Computed values

formula	symmetry	case	lab value	theory	result
trigonal Sn₃S₂Se₂Te₂	#156	in the Pt₃S₂Se₂Te₂ lattice	-	rVV10	density of states N(E) averaged over approximately EF ± 0.2 eV 0.394 states/eV per atom
beta′-MoO3	P21/c	+1% biaxial strain in the (001) plane	unstrained MoO3 (P21/c): volume = 13.34 Å³/atom (diffraction)	r²SCAN	mean atomic volume 13.7 Å³ per atom